DFT results

Calculations on CrB-type BaPb(0 0 1) (14.4-Å-thick slab) with AM05 yield a density of states N(E) averaged over approximately E_F ± 0.2 eV of 0.554 states/eV per atom.
Calculations on a neutral cadmium vacancy in orthorhombic cadmium diphosphide (24-atom simulation cell, P-rich chemical potentials) with PET-OMat-S (machine-learned potential) yield a defect formation enthalpy ΔH_f of 1.3 eV.
Calculations on chalcopyrite lithium aluminum telluride with DFT (PBEsol) yield a density ρ of 4.050 g cm⁻³, a mean nearest-neighbour distance of 2.654 Å, a unit cell dimension a of 6.356 Å, a c of 11.74 Å and a mean interatomic distance between aluminum and its 4 nearest neighbouring atoms of 2.623 Å. As measured, LiAlTe2 (I-42d) has a = 6.351, c = 11.691 Å.
With DFT (PBEsol), we obtain for magnesium incorporated on the yttrium sublattice (site 3 of 3) in Y3Sc2InN6 in No. 156 (1-in-9 replacement) a ΔE_sub of 3.0 eV.
With DFT (PBEsol), we obtain for tausonite (strontium titanate) a unit cell dimension a of 3.892 Å. As measured, SrTiO3 (Pm-3m) has a = 3.92 Å (perovskite, cubic or pseudocubic cell).
With HSE06+D3(BJ), we obtain for NaCl-type cesium iodide a calculated E_g of 4.9 eV. As measured, CsI (Pm-3m) has a band gap of 6.1 eV (300 K, Tl-activated scintillator).
With DFT-LDA, we obtain for a neutral copper interstitial defect in W4SSe7 in No. 156 (36-atom supercell) a calculated largest eigenvalue gap in the neighborhood of the Fermi level of 0.575 eV and a calculated gap between the highest occupied and lowest unoccupied levels of 0.000 eV.
Calculations on SiGe in No. 156 with PET-MAD-S 1.6 (machine-learned potential) yield a V/N of 21 A^3/atom.
Calculations on Ni2CuAl3(0 1 0) in No. 65 (18.4-Å-thick slab) with MACE-MPA-0 (machine-learned potential) yield a surface energy of 1.5 J m-2.
With DFT (PBE), we obtain for Mn2ZnAl in No. 123 (remark: doubtful: it includes the strain energy of another functional's geometry) a formation enthalpy of -0.1 eV/atom.
Calculations on C substituting for N (site 1 of 2) in beta-Si3N4 in P63/m (1 in 16) with PBE+D3(BJ) yield a calculated largest eigenvalue gap in the neighborhood of the Fermi level of 2.517 eV and a calculated gap between the highest occupied and lowest unoccupied levels of 0.507 eV. As measured, undoped Si3N4 (Fd-3m) has a band gap of 5.05 eV.
Calculations on Ga2AlAs2Sb(0 1 0) in No. 8 (6.3-Å-thick slab) with DFT-LDA (remark: doubtful: it includes the strain energy of another functional's geometry) yield a surface energy of 0.8 J m-2.
Calculations on a neutral nitrogen vacancy (site 2 of 3) in YSc4N5 in No. 71 (30-atom supercell) with DFT (PBE) yield an avg. 1NN radial relaxation around the defect (+ outward, − inward) of 0.089 Å and a maximum host-atom displacement of 0.124 Å.
With PBE+D3(BJ), we obtain for Te substituting for S in WSSe in R3m (1 in 12) a unit cell dimension a of 3.233 Å, a c of 18.90 Å, an average distance from the impurity site to the 3 nearest atoms of 2.697 Å and a change in average atomic volume of 2.296 %.
Calculations on lithium nitride hydride (Li4NH) in No. 88 with DFT (PBEsol) yield a calculated E_g of 1.9 eV.
Calculations on a sheet of MoReS4 in No. 12 (layer count 5) with r2SCAN+D3(BJ)-ATM yield a workfunction of 4.6 eV.
With HSE06@PBE, we obtain for W3MoSe8 in No. 187 a calculated largest eigenvalue gap in the neighborhood of the Fermi level of 1.238 eV and a calculated gap between the highest occupied and lowest unoccupied levels of 1.238 eV.
With DFT (PBEsol), we obtain for a (110) film of Ni2ZnGa (approximately 8 Å thick, with Si on the outermost Ga sites) a workfunction of 4.9 eV.
Calculations on a neutral Br vacancy in K5Cl3Br2 in C2/m (30-atom cell) with HSE06@PBE yield a calculated largest eigenvalue gap in the neighborhood of the Fermi level of 4.353 eV, a calculated gap between the highest occupied and lowest unoccupied levels of 0.430 eV, a net spin magnetization integrated over the cell of 1 Bohr magnetons and a largest on-site spin moment of 0.006 Bohr magnetons.
Calculations on a sheet of Bi4SeS5 in No. 6 (layer count 2) with HSE06@PBE (remark: doubtful) yield an electron affinity of 4.9 eV.
Calculations on selenium incorporated on the antimony sublattice (next to 1 Al and 3 In) in In2AlAsSb2 in No. 156 (1-in-8 replacement) with r2SCAN meta-GGA (remark: doubtful) yield a density of states N(E) averaged over approximately E_F ± 0.4 eV of 0.137 states/eV per atom.
Calculations on Ga2S2Se(0 1 0) in No. 9 (6.6-Å-thick slab) with DFT (PBEsol) yield an ionization potential (IP) of 5.9 eV.
With DFT (PBEsol), we obtain for RhCo in No. 166 a density of states N(E) averaged over approximately E_F ± 0.2 eV of 1.500 states/eV per atom, a Fermi-surface average of v_F of 3.436 10⁵ m/s, a spin polarization around the Fermi energy of -30.86 % and a largest on-site spin moment of 1.855 Bohr magnetons.
Calculations on Cu2Al3(10-11) in No. 166 (9.8-Å-thick slab) with r2SCAN+D3(BJ) yield a workfunction of 4.3 eV.
Calculations on double perovskite barium yttrium tantalate(1 1 0) in No. 225 (6.0-Å-thick slab) with DFT (PBE) yield a calculated minimum direct energy gap of 2.170 eV. Measurements on bulk Ba2YTaO6 (Fm-3m) find a band gap of 4.6 eV (powder, diffuse reflectance).
Calculations on oxygen incorporated on the nitrogen sublattice (next to 1 Hf and 5 Ti) in TiHfCN in No. 99 (1-in-8 replacement) with DFT (PBEsol) yield a density of states N(E) averaged over approximately E_F ± 0.4 eV of 0.263 states/eV per atom.
Calculations on iron incorporated on the copper sublattice (site 3 of 3) in PtCu5 in No. 164 (dopant: Fe, 5%) with DFT (PBEsol) yield a unit cell dimension a of 2.616 Å, a c of 12.32 Å, an average distance from the impurity site to the 12 nearest atoms of 2.560 Å and a change in average atomic volume of 0.278 %.
With DFT-LDA, we obtain for boron nitride (BN) in No. 187 a formation enthalpy of -1.7 eV/atom. Experimentally, BN (phase not stated) has a formation enthalpy of -60.7 kcal/mol, or -1.32 eV/atom (powder, 298 K, combustion calorimetry).
With DFT (PBEsol), we obtain for Ce2BiO2 in No. 139 a V/N of 20 A^3/atom. Measurements on it find a volume of 22.35 Å³/atom (diffraction).
Calculations on HfZrO4 in Pmmn with DFT (PBEsol) yield a formation enthalpy of -3.5 eV/atom.
Calculations on HgZnS2 in No. 156 with HSE06 hybrid DFT yield a calculated largest eigenvalue gap in the neighborhood of the Fermi level of 1.624 eV and a calculated gap between the highest occupied and lowest unoccupied levels of 1.624 eV.
With DFT (PBEsol), we obtain for gallium incorporated on the tin sublattice in CdSnSb2 in No. 160 (1-in-7 replacement) a ΔE_sub of -0.2 eV.